[r²SCAN+rVV10] ThCsSe₂Cl (P2₁/m): nearest neighbours (Th–Cl) = 2.69 Å, nearest neighbours (Th–Se) = 2.85 Å, nearest neighbours (Cs–Cl) = 3.41 Å
[r2SCAN] Mg2Zn3 (Fdd2): colour CIELAB (L*) = 94, colour CIELAB (a*) = 0.00, colour CIELAB (b*) = 1, colour CIELAB (C*) = 1
[r2SCAN] La6RuRhIr2 (R3): reflectance (450 nm) = 52 %, reflectance (550 nm) = 48 %, reflectance (633 nm) = 48 %, reflectance (650 nm) = 49 %
[r2SCAN] AgPdTe2 (Pmma): absorption of a small sphere in water (400 to 700 nm) = 34 μm²/μm³, absorption of a small sphere in water (700 to 1350 nm) = 4.4 μm²/μm³
[r²SCAN+U] MoTiCa₂O₆ (P1̄): theoretical least direct gap = 1.35 eV
[HSE06] Al₃K₂RbF₁₂ (R3̄m): theoretical least direct gap = 8.93 eV, theoretical band gap with spin-orbit coupling = 8.91 eV
[r2SCAN] K2Sb2(SO4)F6 (P21/c): volume = 16.3 Å³ per atom [measured: volume = 16.34 Å³/atom (diffraction)]
[r2SCAN] GaPd₉La₂ (Cmmm): field gradient Vzz (La) = 11.1 ×10²¹ V/m², field gradient's asymmetry (La) = 0.07, quadrupole coupling size (La) = 55.5 MHz, highest NQR line (La) = 11.9 MHz, field gradient Vzz (Ga) = 8.97 ×10²¹ V/m², field gradient's asymmetry (Ga) = 0.64